Calculated properties

| Compound | Symmetry | Theory | Cell volume per atom [Å³ per atom] | expt. |
|---|---|---|---|---|
| ordered Mg₀.₅Zn₀.₅O | P6̄m2 | PBEsol+D3(BJ) | 11.0 | - |
| KPH | P1 | DFT-PBEsol | 23.9 | - |
| CoNi₂Ga₆ | P3̄m1 | MACE-MPA-0 (machine-learned potential) | 15.4 | - |
| Sc2Pt4Zn3 | C2/m | PET-OMat-S (machine-learned potential) | 15.9 | - |
| Ta₃WC₂N₂ | Pmm2 | DFT-r2SCAN | 10.9 | - |
| ZrTi2Pt3Si3 | P3m1 | DFT-r2SCAN | 17.6 | - |
| LiGaS2 | I-42d | SCAN+rVV10 | 19.7 | LiGaS2 (Pna21): volume 20.01 Å³/atom (diffraction) |
| ordered In₀.₅Al₀.₅P₀.₂₅As₀.₇₅ | P3m1 | DFT-PBEsol | 24.7 | - |
| K₂BF₆ | Cm | PET-MAD-S 1.6 (machine-learned potential) | 14.5 | - |
| Nb₂Co₂In | P4/mbm | DFT-r2SCAN | 15.2 | - |
| SrS₃ | Aea2 | DFT-PBEsol | 24.0 | - |
| RbBi₂Br₇ | P1̄ | DFT-PBEsol | 35.7 | - |
| Rb3AuI2 | I4/mmm | PET-MAD-S 1.6+D3(BJ) (machine-learned potential) | 46.2 | - |
| YScTa2Ir4Sb4 | Pm | DFT-PBEsol | 20.5 | - |
| CdHg₂STe₂ | Cmc2₁ | Stillinger-Weber (force field) | 30.5 | - |
| Ni5AsTe2 | I4/mmm | r2SCAN+D3(BJ) | 15.9 | - |
| Hf₂ZrNbN₄ | R3̄m | DFT-PBEsol | 11.3 | - |
| TlAgAlF₅ | Imm2 | r2SCAN+rVV10 | 15.9 | - |
| Nb₆PtGa | I4/mmm | PET-MAD-S 1.6 (machine-learned potential) | 17.4 | - |
| AgGaP₂SeS₅ | P1 | HSE06+D3 | 21.3 | - |
| MgCdZn₄S₂Se₄ | P1 | WC | 23.3 | - |
| CoMgIn₃ | Pm3̄m | mBEEF | 23.4 | - |
| V₃Rh₂ | I4/mmm | DFT-PBEsol | 13.2 | - |
| CrRu3Al2 | Cmmm | DFT-r2SCAN | 13.1 | - |